DFT results

| Crystal | Symmetry | Case | Functional | Remark | Result | experimental value |
|---|---|---|---|---|---|---|
| SiO surface species on a CoSi2(111) slab with silicon termination | - | - | detailed balance with unit sticking on r2SCAN+rVV10//rev-vdW-DF2 | the same calculation in rev-vdW-DF2 missed its lab check on binding energies | log10 of the desorption rate constant in s⁻¹ (200 °C) -13.0; log10 of the desorption rate constant in s⁻¹ (300 °C) -7.8; log10 of the desorption rate constant in s⁻¹ (400 °C) -4.3 | - |
| diamond cubic elemental silicon | - | substitutional Ag (Ag_Si), net spin 2 μB at charge +1 and 1 μB at charge 0 | DFT (r2SCAN) | the spin is unsure; such values missed their lab check | relaxation energy (charge +1, from the geometry of charge 0) 0.03 eV; Huang Rhys factor (charge +1, from the geometry of charge 0) 1.7; effective phonon energy (charge +1, along the +1/0 configuration coordinate) 19 meV; relaxation energy (charge 0, from the geometry of charge +1) 0.03 eV; Huang Rhys factor (charge 0, from the geometry of charge +1) 1.9; effective phonon energy (charge 0, along the +1/0 configuration coordinate) 18 meV | - |
| In-Ga-O in the amorphous phase (In:Ga at. ratio 1:5) | - | Ga atom (bonded to 4 O; 3.96 Å from the defect) at an O vacancy holding one H (charge +1; as H on metal; the missing O was bonded to 3 Ga; nearest metals Ga at 1.8 Å, Ga at 1.8 Å, Ga at 2.2 Å, Ga at 3.5 Å and Ga at 3.9 Å) | DFT (r2SCAN) | such values missed their lab check; a learned potential made the glass | quadrupole coupling C_Q of ⁷¹Ga 21.7 MHz; field-gradient asymmetry η 0.66 | - |
| SiF2I* → SiFI* + F* on the Si-terminated (10-11) surface of hexagonal MoSi2 | - | - | harmonic transition-state theory on optB88-vdW//rev-vdW-DF2 | the same calculation in rev-vdW-DF2 missed its lab check on barriers | log10 of the forward rate constant in s⁻¹ (200 °C) 9.4; log10 of the forward rate constant in s⁻¹ (300 °C) 9.9; log10 of the forward rate constant in s⁻¹ (400 °C) 10.3 | - |
| vapor-phase H2O addition to OsO4 producing OsO3(OH)2 | - | - | ωB97X-D3(BJ) | - | H-O distance (broken bond, in the product) 3.24 Å; H-O Mayer bond order (broken bond, in the product) 0.00; Os-O distance (new bond in the product) 1.90 Å; Os-O Mayer bond order (new bond in the product) 0.99; H-O distance (new bond in the product) 0.97 Å; H-O Mayer bond order (new bond in the product) 0.96 | - |
| cleavage of free HNCO⁺ into NCO and H with the charge retained on the H fragment | - | parent molecule: isocyanic acid | ωB97M-V//ωB97X-D3(BJ) | not checked against measurements | dissociation energy at 0 K 6.65 eV | - |
| reaction AlHI2(g) + e⁻ → AlI2⁺(g) + H(g) + 2e⁻ | - | - | PBE0-D3(BJ)//ωB97X-D3(BJ) | not checked against measurements | thermochemical threshold energy at 0 K 10.45 eV | - |
| gas-phase reaction TeHF⁻ → TeH⁻ + F | - | - | ωB97M-V//ωB97X-D3(BJ) | not checked against measurements | dissociation energy at 0 K 2.56 eV | - |
| La,Mo-codoped polar orthorhombic HfO2 (Pca2₁) with 6.25% La and 3.12% Mo on the cation sites | - | stress-free, one quasi-random Hf29La2MoO64 cell, single domain, axis 1 the long one and 3 along the polarization as counted from fluorite | r2SCAN+rVV10 | - | clamped-ion piezoelectric constant e33 0.62 C/m²; internal-strain part of the piezoelectric constant e33 -2.30 C/m²; clamped-ion elastic constant C33 440 GPa | - |
| TiN(111) capped by 1 ML O in the next-layer N positions, with one in three O bearing H | - | HfCl4 adsorbed, 0.93 nm² cell | r2SCAN+rVV10 | not checked against measurements; includes a surface proton's move | molecular adsorption energy (negative if bound) -1.36 eV | - |
| [AlF3(H2O)3](aq) | - | octahedral, singlet | B3LYP-D4/C-PCM with no outer waters | - | O-H bond length of the most positive H 0.972 Å; zero-point energy 214.0 kJ/mol; coordination number of Al 6 | - |
| a-InGaZnO4 at a low density of 5.24 g/cm³ | - | O atom (bonded to 2 Ga and 1 Zn at 1.80 to 1.95 Å), defect-free, quenched sample 3 | LAK on r2SCAN geometries | such values missed their lab check; a learned potential made the glass | quadrupole coupling C_Q of ¹⁷O 4.69 MHz | - |
| Ga-Zn-O in the amorphous phase (Ga:Zn at. ratio 2:1) | - | 96 O atoms, defect-free, quenched sample 1 | DFT (r2SCAN) | not checked against measurements; a learned potential made the glass | standard deviation over atoms of the initial-state O 1s shift 0.41 eV; lowest initial-state O 1s binding-energy shift (relative to their mean) -0.83 eV; highest initial-state O 1s binding-energy shift (relative to their mean) 0.99 eV | - |
| amorphous In-Ga-Zn oxide (In:Ga:Zn = 3:1:1) | - | O atom (neighbours Ga at 1.88 Å (which has 4 O), Zn at 2.04 Å (3 O), In at 2.12 Å (5 O), Zn at 2.15 Å (5 O); 2.56 Å from the defect) at an O vacancy (charge 0; the missing O was bonded to 2 In and 2 Zn; nearest metals In at 1.8 Å, Zn at 2.0 Å, Zn at 2.1 Å, In at 2.4 Å and Zn at 3.2 Å), 1 eV broadening, energy scale calibrated to ZnO's measured peak | r2SCAN with half a core hole | not checked against measurements; a learned potential made the glass | peak cross-section of the O K-edge absorption (1st of 2 peaks) 1.13 Mb; peak cross-section of the O K-edge absorption (2nd of 2 peaks) 1.13 Mb | - |
| gaseous Zr2(thd)2(OiPr)6 in the saturated vapor over solid Zr2(thd)2(OiPr)6 | - | molecular crystal, space group P-1, 1 formula unit per primitive cell, an ordered model of a disordered crystal | PBE0-D4//rev-vdW-DF2 | the same calculation in rev-vdW-DF2 missed its lab check on differences between like compounds; melting and decomposition are ignored; this method overstates metal-organics' vapor pressures, on average over tenfold; a very soft mode may overstate the entropy and pressure | mole fraction (at the temperature where the vapor pressure is 1 Torr) 0.44 | - |
| amorphous InGaZnO_x (In/Ga/Zn molar ratio 1/1/4) | - | O atom (bonded to 2 Ga and 1 Zn; 2.75 Å from the defect) at an O vacancy (charge +2; the missing O was bonded to 1 In, 1 Ga and 1 Zn; nearest metals In at 2.3 Å, Zn at 2.5 Å, Ga at 2.7 Å, In at 3.4 Å and In at 3.5 Å) | DFT (r2SCAN) | not checked against measurements; a learned potential made the glass; without the cell's charged background, about 0.2 eV higher per unit of positive charge; with the core hole its sign may differ | initial-state O 1s binding-energy shift (relative to its element's mean in the defect-free film) 0.35 eV; initial-state O 1s binding-energy shift (relative to the same atom without the defect) 0.35 eV | - |
| V_Si near SiO2/4H-SiC on the polar (0001) and (000-1) faces | - | 6.4 Å into the 4H-SiC from interface 2, the C face, (000-1), of 4H-SiC against SiO2, at a site bonded to 4 C | TASK | one site in one model; the same calculation in HSE06 missed its lab check | effective correlation energy U (charge -2) 0.36 eV; effective correlation energy U (charge -3) 0.52 eV | - |
| low quartz (silicon dioxide) | - | B dopant on a Si site complexed with a B dopant on a Si site (B_Si–B_Si), in its lowest form at each charge | DFT (r2SCAN) | the pair may not be bound; not checked against measurements | relaxation volume (charge -2, Fermi level at the valence band top) -27.5 Å³; relaxation volume (charge -2, Fermi level at the conduction band bottom) -57.3 Å³; slope of the formation energy with tensile biaxial strain in the (001) plane (charge -2, Fermi level at the valence band top) 92 meV/%; slope of the formation energy with tensile strain under uniaxial stress along [100] (charge -2, Fermi level at the valence band top, minimum over orientations) 26 meV/%; slope of the formation energy with tensile strain under uniaxial stress along [100] (charge -2, Fermi level at the valence band top, maximum over orientations) 60 meV/% | - |
| Hf0.5Zr0.5O2:Gd (Pca2₁, 6.25% cation-site substitution, 1.56% of O sites vacant for charge balance) | - | (001) film at +1% biaxial strain, one quasi-random Hf15Zr15Gd2O63 cell, uniform polarization reversal with the polar and spacer layers swapping roles | r2SCAN+rVV10 | - | mean travel of the anions relative to the cations 0.512 Å; effective charge of an anion over its travel -1.92 e | - |
| the gas-phase dissociative ionization e⁻ + Bi(NH2) → Bi + NH2⁺ + 2 e⁻ | - | - | PBE0-D3(BJ)//ωB97X-D3(BJ) | not checked against measurements | thermochemical threshold energy at 0 K 13.13 eV | - |
| B2 TiRu | Pm-3m | - | DFT-PBEsol | - | lattice constant a 3.046 Å | a = 3.07 Å (diffraction) |
| single gas-phase pair of neutral W and Ir atoms | - | lowest electronic state found, head-on collision, by centre-of-mass energy | scalar-relativistic Hartree-Fock | not checked against measurements | distance of closest approach (at 300 eV) 0.993 Å; distance of closest approach (at 1000 eV) 0.765 Å; distance of closest approach (at 3000 eV) 0.582 Å | - |
| a free-standing (001) film of 4 cation layers cut from monoclinic (P21/c) Hf0.5Zr0.5O2 | - | Hf and Zr in alternate planes, bare | r2SCAN+rVV10 | not checked against measurements | mean bond length of O bound to 2 cations (at the face with the lower vacuum level) 2.03 Å; mean Bader charge of O bound to 2 cations (at the face with the lower vacuum level) -1.27 e; mean bond length of O bound to 3 cations (at the face with the lower vacuum level) 2.06 Å; mean Bader charge of O bound to 3 cations (at the face with the lower vacuum level) -1.29 e; mean bond length of O bound to 4 cations (at the face with the lower vacuum level) 2.25 Å; mean Bader charge of O bound to 4 cations (at the face with the lower vacuum level) -1.36 e | - |
| C adatom on the Ir(111) surface with an initial CO areal density of 3.9 nm⁻² | - | 1.03 nm² cell | r2SCAN+rVV10//rev-vdW-DF2 | the same calculation in rev-vdW-DF2 missed its lab check on clean surfaces | formation energy (against CH4(g) and H2(g)) 1.59 eV; change in adsorption energy from the clean surface (positive if weaker) 0.18 eV | - |